{"formula": "Mg4PbGe", "sg": "No. 123", "xc": "HSE06 hybrid DFT", "calculated energy gap [eV]": 0.0}
{"formula": "Hf2TiSi3", "sg": "No. 164", "xc": "DFT (PBE)", "calculated energy gap [eV]": 0.0}
{"formula": "β-BeO", "lab value": "BeO (P63mc): band gap = 10.6 eV", "xc": "HSE06@PBE", "calculated energy gap [eV]": 9.1}
{"formula": "K2PdC2", "sg": "No. 164", "case": "+0.5% uniaxial strain along [0001]", "lab value": "K2PdC2 (P-3m1): optical gap = 2.55 eV (at the absorption edge's inflection point, at an unstated temperature, by diffuse reflectance, on a powder)", "xc": "HSE06@PBE", "calculated energy gap [eV]": 2.3}